- ordered Ga0.5Al0.5N (space group P3m1): PBEsol density 4.741 g/cm³, mean distance to the nearest neighbour 1.909 Å, lattice constant a 3.146 Å, lattice constant c 5.096 Å, shortest distance from Ga to another atom 1.933 Å
- ordered Hf0.4Zr0.2Ti0.4N (space group Imm2): PBE (remark: doubtful: it includes the strain energy of another functional's geometry) formation energy -1.7 eV per atom
- ordered GeZr0.5Ti0.5O3 (space group R3m), -2.4% uniaxial strain parallel to [0001]: PBEsol volume 13 Å³ per atom
- Ti2PdPt (space group Pmm2): EAM (force field) lowest optical phonon at the zone centre (negative if imaginary) 64.96 cm⁻¹
- MnCr2O4 (space group F-43m), +1% biaxial strain in the (001) plane: r2SCAN largest spin moment on one atom 3.948 μB
- Mg3Hg3Se2Te4 (space group P3m1): HSE06 calculated band gap 0.9 eV
- VNbS4, 2D sheet, under an in-plane biaxial strain of +1%: PBEsol (remark: doubtful) energy relative to the unstrained cell -2.099 meV/atom, mean in-plane stress, positive in tension 0.987 N/m
- ordered Sc0.625Al0.375N (space group Pm): PET-OMat-S (machine-learned potential) volume 10 Å³ per atom
- SnAsGe2 (space group Pmm2): PBEsol formation energy 0.1 eV per atom
- Y2Zn17 (space group R-3m), -1.2% uniaxial strain along [0001]: PBEsol mean transverse strain 0.235 %
- In2ScAlN4 (space group Cm): AM05 calculated smallest direct gap 1.507 eV
- ordered PbS0.5Se0.5 (space group Pmm2): PET-OMAD-S (machine-learned potential) formation energy -0.5 eV per atom
- hexagonal La2O3 (space group P-3m1), -2.4% isotropic strain within the (0001) plane: PBEsol lattice constant a 3.816 Å, lattice constant c 6.232 Å, density 6.883 g/cm³, mean distance to the nearest neighbour 2.386 Å, shortest distance from La to its first shell of neighbours 2.312 Å, longest distance from La to its first shell of neighbours 2.684 Å [observed: unstrained La2O3 (P-3m1): density 6500 kg/m³; unstrained La2O3 (hexagonal, P-3m1): a = 3.938, c = 6.142 Å]
- GeO2 (space group Fddd): HSE06@PBE calculated band gap 4.9 eV [observed: GeO2 (rutile, P42/mnm): band gap 4.68 eV]
- ordered W0.5Mo0.5S2, 2D sheet, under an in-plane biaxial strain of +2%: Stillinger-Weber (force field) (remark: without LO-TO splitting) highest zone-center phonon frequency 498 cm⁻¹
- M'-YTaO4, +1% equibiaxial strain in (100), other strain components zero: AM05 calculated smallest direct gap 4.375 eV [observed: unstrained YTaO4 (C2/c): band gap 5.0 eV (transmittance)]
- MnPtAs (space group P4_2/mmc): PBEsol density of states within about 0.2 eV of the Fermi level 0.428 states/eV per atom, spin polarisation near the Fermi level -6.92 %, largest spin moment on one atom 3.891 μB
- HgSnMgO3 (space group Pmm2), P = 12 GPa: r2SCAN lattice constant a 3.195 Å, lattice constant b 14.57 Å, lattice constant c 3.231 Å, density 8.646 g/cm³, mean distance to the nearest neighbour 2.088 Å
- MgSiO3 (space group C2/m), +4.5% biaxial strain in the (001) plane, other dimensions held: PBEsol mean distance to the nearest neighbour 1.725 Å, shortest distance from Mg to its first shell of neighbours 2.011 Å, longest distance from Mg to its first shell of neighbours 2.452 Å
- AlGa3O6 (space group Cm): MACE-MPA-0 (machine-learned potential) formation energy -2.3 eV per atom
- HfGeO4 (space group Cmmm): MACE-MPA-0 (machine-learned potential) lowest optical phonon at the zone centre (negative if imaginary) 134.3 cm⁻¹
- InAs: PBE bulk modulus 48 GPa [observed: bulk modulus 60 GPa (zincblende)]
- Ga3Al4NAs6 (space group R3m): GFN1-xTB (tight binding) volume 21 Å³ per atom
- ordered Zn0.5Hg0.5Se0.5Te0.5 (space group Pmm2): PET-OMat-S (machine-learned potential) volume 30 Å³ per atom
- CsCl-type AgCl: GW (G₀W₀@LDA) calculated band gap 1.9 eV [observed: AgCl (phase not stated): band gap 3.25 eV (indirect, T up to about 10 K)]
- Ca4Cu2PbBi (space group R-3m): PET-OMAD-S (machine-learned potential) formation energy -0.4 eV per atom
- Sn3Si2C3 (space group Amm2): PBE density of states within about 0.2 eV of the Fermi level 0.373 states/eV per atom
- MoReS2Se2 (space group P3m1): PET-OMat-S (machine-learned potential) (remark: doubtful: it includes the strain energy of another functional's geometry) formation energy -0.5 eV per atom
- ZrMo2N3 (space group P6_322), +1.2% isotropic strain within the (11-20) plane: PBE density of states within about 0.4 eV of the Fermi level 0.403 states/eV per atom
- Li5AsO (space group F-43m): r2SCAN calculated smallest direct gap 0.985 eV
- Mg2CaCl6 (space group C2/m): HSE06@PBE calculated band gap 6.6 eV
- kesterite-type Cu2ZnSnS4, +2% isotropic strain within the (001) plane: PBE calculated band gap 0.0 eV